{"formula": "CuGeY", "sg": "P63mc, No. 186", "xc": "HISS", "calculated band gap E_g [eV]": 0.00}
{"formula": "O2Sn", "sg": "Fddd, No. 70", "xc": "CAM-B3LYP", "calculated band gap E_g [eV]": 6.38, "experiment": "O2Sn (rutile, P42/mnm): band gap 3.54 eV (298 K, direct)"}
{"formula": "SrCaLi2HfSe5", "sg": "Cm", "xc": "BEEF-vdW", "calculated band gap E_g [eV]": 0.84}
{"formula": "PbCl4", "sg": "C2/c", "case": "at 3 GPa", "xc": "B3PW91", "calculated band gap E_g [eV]": 2.95}
{"formula": "Sr2CaIn3Bi6", "sg": "C2/m", "case": "+4.5% shear strain between [001] and [010]", "xc": "HSE06", "calculated band gap E_g [eV]": 0.00}
{"formula": "BiInO8Ta2", "sg": "P-1, No. 2", "case": "-1.6% biaxial strain in the (001) plane", "xc": "r2SCAN", "calculated band gap E_g [eV]": 3.63}
{"formula": "CGaW2", "sg": "R3m, No. 160", "case": "+1.2% biaxial strain in the (0001) plane", "xc": "HSE06", "calculated band gap E_g [eV]": 0.00}
{"formula": "layered perovskite K2O7SrTa2", "xc": "HSE03", "calculated band gap E_g [eV]": 3.26, "experiment": "band gap 3.8 eV (powder, diffuse reflectance)"}